Calculated properties

We ran vdW-DF-cx on chalcopyrite ZnSnAs2 in I-42d, #122 and found that its cell parameter a is 5.853 Å and its c is 11.766 Å. Experimentally, it has a = 5.851, c = 11.703 Å (experimental value quoted from earlier work). When Tb4GaSbS9 in Aea2 is calculated with vdW-DF-cx, the formation enthalpy is -1.67 eV/atom. When cotunnite-type SnCl2 in Pnma is calculated with r²SCANh, the theoretical lowest direct bandgap is 4.13 eV. As measured, it has a band gap of 3.9 eV. When C15 HfV2 in Fd-3m is calculated with revPBE+D3, the formation enthalpy is 0.10 eV/atom.